Simulation summary

At the DFT (PBEsol) level, Al₄Ir₃Ti in P2/m, no. 10 (remark: doubtful: it relaxed to a cell whose proportions differ from the given one's by over 8%) shows a theoretical band gap of 0.0 eV.
At the AK13 level, ZrMnO4 in P21/c (at 6 GPa) shows a theoretical band gap of 1.4 eV.
At the PBE0 level, O₃SrZr in Pnma, no. 62 (+2% biaxial strain in the (100) plane) shows a theoretical band gap of 5.9 eV.
At the r²SCAN+rVV10 level, IrPdPt₂Si₄ in Pm, no. 6 (+2% biaxial strain in the (010) plane, other dimensions held) shows a theoretical band gap of 0.0 eV.
Experiment gives InSe (P63/mmc) a band gap of 1.34 eV (as the energy of the lowest free exciton, at 17 K, by optical absorption, on a single crystal). At the B3LYP level, beta-InSe in P63/mmc (+2.25% shear strain between [11-20] and [1-100]) shows a theoretical band gap of 1.5 eV.
According to HSE12s, a nanosheet of Se₃Sn₄Te (+0.75% biaxial strain in its plane) has a theoretical band gap of 1.5 eV.
At the r²SCAN+SOC level, FeNi in Pm-3m, no. 221 shows a theoretical band gap of 0.0 eV.
At the DFT-LDA level, C₆Hf₃Si₂W in P3m1, no. 156 shows a theoretical band gap of 0.0 eV.
At the HSE06+D3(BJ) level, PtSe₆SnTi in P3m1, no. 156 (+1% uniaxial strain along [1-100]) (remark: doubtful) shows a theoretical band gap of 0.3 eV.
At the HSE06 hybrid DFT level, AgCuFe2O4 in P-6m2 shows a theoretical band gap of 1.6 eV.
Measurements on unstrained Al2Au (Fm-3m) find a band gap of 0 eV (a metal, no gap). At the HSE06 hybrid DFT level, purple plague (Al₂Au) (+2% uniaxial strain along [110], other dimensions held) shows a theoretical band gap of 0.0 eV.
At the r2SCAN meta-GGA level, YAu4Mg2 in I4/mmm shows a theoretical band gap of 0.0 eV.
At the r²SCAN+rVV10 level, BF₂ in P2₁/c, no. 14 shows a theoretical band gap of 5.5 eV.
As measured, unstrained SZn (sphalerite, F-43m) has a band gap of 3.54 eV (298 K). According to HSE06 hybrid DFT, SZn in P6₃mc, no. 186 (+2.4% uniaxial strain along [11-20], other dimensions held) has a theoretical band gap of 3.2 eV.
When RbF (Fm-3m) is measured, the band gap is 10.3 eV (NaCl structure). According to TASK, rock-salt RbF in Fm-3m has a theoretical band gap of 9.3 eV.
When unstrained Cu2MgS4Si (orthorhombic, Pmn21) is measured, the band gap is 3.2 eV. According to TASK, wurtz-stannite Cu₂MgS₄Si (-0.75% biaxial strain in the (100) plane) has a theoretical band gap of 3.0 eV.
At the r2SCAN meta-GGA level, FeIrTa₂V₄ in Pm, no. 6 (+1% uniaxial strain along [010], other dimensions held) shows a theoretical band gap of 0.0 eV.
At the AM05 level, Zr6GeSb2 in P-62m (P-62m order with 42% unlike pairs) shows a theoretical band gap of 0.0 eV.
At the DFT-LDA level, C₄H₇BrINS₂ in Cc, no. 9 (at 6 GPa) shows a theoretical band gap of 2.2 eV.
According to HSE06 hybrid DFT, Au₃PS₂Te₂ in Pc, no. 7 has a theoretical band gap of 1.0 eV.
According to HSE06@PBE, Se₅Te₃W₄ in Cm, no. 8 (+3.6% uniaxial strain along [010], other dimensions held) has a theoretical band gap of 1.1 eV.
At the HSE06 hybrid DFT level, Fe₆GaTl in P4/mmm, no. 123 (+1.5% biaxial strain in the (001) plane) shows a theoretical band gap of 0.0 eV.
At the HSE06 hybrid DFT level, Al₃GaSe₆ in Cm, no. 8 shows a theoretical band gap of 3.0 eV.
According to SOGGA, Fe7Mn3 in P3m1 (+2.25% shear strain between [0001] and [11-20]) has a theoretical band gap of 0.0 eV.